DFT results

Compound, Symmetry, Case, Method, Remark, Result, expt.
indium monotelluride, Pnnm, -, PBEsol, -, volume 30.0 Å³/atom, InTe (Fm-3m): volume = 29.22 Å³/atom (diffraction)
In2MgP2, R-3m, -, r2SCAN, -, density of states within about 0.2 eV of the Fermi level 0.049 states/eV per atom, -
AsCu3S4, P-43m, "under uniaxial strain of +2% in the [110] direction, other dimensions fixed", r2SCAN, without LO-TO splitting, top optical phonon 317 cm-1, -
GeSi5Sn4, R3m, P = 2 GPa, PBEsol, -, volume 25.0 Å³/atom, -
GePPd2Sr, I4mm, -, PBEsol, -, volume 18.2 Å³/atom, -
NPV2, P6_3/mmc, -, HISS+SOC, -, density of states within about 0.2 eV of the Fermi level 0.349 states/eV per atom, -
Mg2ScY3, P4/mmm, -, LDA, -, energy of formation -0.04 eV/atom, -
B2Co3Sc, P6/mmm, +2% [11-20] uniaxial strain, MACE-MPA-0 (machine-learned potential), -, volume 10.2 Å³/atom, unstrained B2Co3Sc (P6/mmm): volume = 10.23 Å³/atom (diffraction)
CaNiCu, Imma, -, MS-PBEl, doubtful: it includes the strain energy of another functional's geometry, energy of formation -0.06 eV/atom, -
GeSn, Imm2, -, HSEsol, -, volume 27.9 Å³/atom, -
Cl2HgMn, C2/m, -, TASK, -, theoretical band gap 2.58 eV, -
BrClFr3H, C2/m, -, rMS-RPBEl, doubtful, hole mass (harmonic mean over directions) 8.722 m_e, -